DFT results

crystal; space group; system; theory; remark; result; observed
B4 MgS; -; -; r2SCAN+D3(BJ)-ATM; -; "lowest optical phonon at the zone centre (negative if imaginary) 91.54 cm⁻¹; mean electronic relative permittivity 3.762; long-wavelength refractive index (mean over directions) 1.940; birefringence (extraordinary less ordinary index) 0.023"; "MgS (Fm-3m): refractive index 2.268 (at 589 nm, 298 K); MgS (rock-salt, Fm-3m): electronic permittivity 5.11"
BeCdZnTe₃; P3m1, #156; -; PBE; -; hole mass (harmonic mean over directions) 0.257 m_e; -
Hf₃NbO₈; I4̄2m, #121; -1% uniaxial strain along [001]; PBE; -; volume 11 Å³/atom; -
FeB-type YNi; Pnma, #62; +1.5% biaxial strain in the (100) plane; PBEsol; -; volume 20 Å³/atom; unstrained YNi (Pnma): volume 20.34 Å³/atom (diffraction)
ZnS; P3m1, #156; -2.4% biaxial strain in the (0001) plane; r2SCAN; -; strain normal to the (0001) plane 1.487 %; -
Pt2LaZn; P4/mmm; -; PBE; without LO-TO splitting; highest zone-center phonon frequency 162 cm-1; -
CoNi3Si8; C2/m; +3.6% shear strain between [010] and [100]; MACE-MPA-0 (machine-learned potential); -; "energy relative to the unstrained cell 2.552 meV/atom; shear stress 1.706 GPa"; -
S; P3₂21, #154; -; PBE; doubtful; lattice constant a 5.164 Å; -
YAlN2; P3m1; -1.6% biaxial strain in the (0001) plane; r2SCAN; -; calculated smallest direct gap 2.983 eV; -
MgAl₂SnO₆; R32, #155; -; MACE-MPA-0+D3(BJ) (machine-learned potential); -; volume 10 Å³/atom; -
Al₃SbAs₂; I4̄m2, #119; -; PET-MAD-S 1.6 (machine-learned potential); without LO-TO splitting; highest zone-center phonon frequency 368 cm-1; -
ordered InP₀.₈As₀.₂; R3m, #160; +3% biaxial strain in the (0001) plane, other dimensions held; MACE-MPA-0 (machine-learned potential); -; "energy relative to the unstrained cell 22.14 meV/atom; mean in-plane stress, positive in tension 4.044 GPa"; -
Au2SiPSb; Amm2; -; SevenNet-0 (machine-learned potential); -; volume 23 Å³/atom; -
CoAl; R3̄m, #166; -; PET-OMat-S (machine-learned potential); -; volume 12 Å³/atom; -
RbNi4In6; P-6m2; -; r2SCAN; -; density of states within about 0.4 eV of the Fermi level 0.477 states/eV per atom; -
ScBa₂TaO₆; Pmmm, #47; on the lattice of ScPb2TaO6; PBEsol; -; calculated band gap 2.7 eV; unstrained ScBa2TaO6 (Fm-3m): band gap 4.66 eV (powder, diffuse reflectance)
chalcopyrite AgGaS₂; I4̄2d, #122; started as Cc; HSE06@PBE; -; calculated smallest direct gap 2.168 eV; band gap 2.56 eV
NiFe; P-6m2; -; TPSS; -; "density of states within about 0.2 eV of the Fermi level 0.830 states/eV per atom; mean Fermi velocity 3.409 10⁵ m/s; spin polarisation near the Fermi level -55.14 %; largest spin moment on one atom 2.456 μB"; Fe0.5Ni0.5 (alloy, Fm-3m): ordered moment 2.54 μB (single crystal, for Fe, 300 K, disordered, neutron scattering)
CdCu4S5; R3m; -; BLYP; -; density of states within about 0.2 eV of the Fermi level 0.868 states/eV per atom; -
B2 CuZn; -; -; LDA; -; "density of states within about 0.2 eV of the Fermi level 0.252 states/eV per atom; mean Fermi velocity 12.80 10⁵ m/s"; -
delta′-NbN; P6₃/mmc, #194; -; r2SCAN; -; formation energy -1.4 eV/atom; NbN (ε, hexagonal, P63/mmc): formation enthalpy -234 kJ/mol
ZrAlB4; Pmmm; +2% biaxial strain in the (001) plane, other dimensions held; PBE; -; lowest optical phonon at the zone centre (negative if imaginary) 113.2 cm⁻¹; -
Be₅CdO₆; Cm, #8; on the lattice of Be5ZnO6; HSEsol; -; calculated band gap 5.3 eV; -
TaMo; Cmmm, #65; -; PBE; -; longest distance from Mo to its first shell of neighbours 2.840 Å; -